Computed values

PET-OMat-S (machine-learned potential) gives Co3Fe (space group C2/m) a V/N of 11.1 Å³/atom. DFT-PBE gives Sb2InP3 (space group P-6m2) a V/N of 27.1 Å³/atom. rSCAN predicts that Pd3As (space group I-4) (+2% biaxial strain in the (001) plane) has a density of states within about 0.4 eV of the Fermi energy of 0.419 states/eV per atom. DFT-PBE gives Pb2ZrSnO6 (space group P4/mmm) a unit-cell parameter a of 4.172 Å, a lattice parameter c of 8.257 Å, a volumetric mass density of 8.323 g/cm^3 and a mean distance to the closest neighbouring atom of 2.237 Å. DFT-PBE predicts that O8SiSn3 (space group R-3) (uniaxial strain ∥ [11-20]: +2%) has an electron effective mass of 0.15 mₑ. DFT (LDA) gives Hf3SnO8 (space group Amm2) (+2.4% biaxial strain in the (001) plane) a calculated band gap of 2.59 eV. GLLB-SC predicts that silica (SiO2) (space group Ima2) (+1.6% biaxial strain parallel to (001)) (remark: doubtful) has a hole effective mass (harmonic mean over directions) of 7.423 mₑ. RPBE predicts that sodium tantalate (NaTaO3) (space group R-3) (remark: doubtful) has a hole effective mass (harmonic mean over directions) of 2.496 mₑ. DFT-PBEsol gives AlBN2 (space group Pmc21) (uniaxial strain ∥ [100]: +1%) a V/N of 8.1 Å³/atom. DFT-r2SCAN gives HfSi4Ti2V (space group Pmm2) a calculated band gap of 0.00 eV. rigid-ion Morse (force field) gives zinc oxide (ZnO) (-3% biaxial strain parallel to (11-20)) a V/N of 11.4 Å³/atom. Experimentally, unstrained ZnO (P63mc) has a volume of 11.90 Å³/atom (298 K, diffraction). DFT (LDA) predicts that MoCrO5S (space group Pm) (remark: doubtful: it relaxed to a cell whose proportions differ from the given one's by over 8%) has a calculated band gap of 0.80 eV. DFT-PBE predicts that BaCaCu2O4 (space group Amm2) (under 2 GPa) has a maximum distance from Ca to its first-shell neighbors of 2.720 Å and a volumetric strain of -2.440 %. DFT-PBE gives BiLaO6Sc2 (space group P3m1) (under 5 GPa) an electron effective mass of 0.71 mₑ. PBE0@PBE predicts that fluorite-type barium chloride has a calculated E_g^dir of 7.715 eV. DFT-r2SCAN gives Ca2AuN (space group Fm-3m) (at 10 GPa) a hole effective mass (harmonic mean over directions) of 0.238 mₑ. DFT-PBEsol gives O6Pb2SnTi (space group Amm2) a lowest zone-center optical phonon frequency (negative if imaginary) of -52.63 1/cm, a direction-averaged optical dielectric constant of 6.573 and an isotropically averaged refractive index n(λ → ∞) of 2.564. RPBE gives Au3Co3Ru2 (space group P4mm) a density of states within about 0.2 eV of the Fermi energy of 1.081 states/eV per atom, an electron spin polarization in an energy window around E_F of -34.24 % and a highest spin moment of any atom of 1.896 μB. DFT-PBEsol gives Mn2Fe2PtNi3 (space group Amm2) (+1% uniaxial strain along [100], other dimensions held) a calculated band gap of 0.00 eV. DFT-PBE predicts that iron(II) oxide (FeO) (space group Fm-3m) (+1.12% shear, axes [110] and [001]) has a magnetic moment per atom of 2.00 Bohr magnetons per atom. DFT-PBE gives C2HfZr (space group P4/mmm) (uniaxial strain ∥ [100]: -4.5%) a density of states within about 0.2 eV of the Fermi energy of 0.136 states/eV per atom, a strain energy of 35.98 meV atom⁻¹ and a stress along the uniaxial loading direction (positive for tension) of -20.19 GPa. GW (G0W0 from PBE) predicts that GeSi (space group P-6m2) has a calculated E_g^dir of 0.879 eV. AM05 gives ClIn2P (space group R-3m) a calculated band gap of 0.00 eV. DFT-PBEsol gives Ca2Ga3Pb3 (space group P-4m2) a density of states within about 0.2 eV of the Fermi energy of 0.418 states/eV per atom.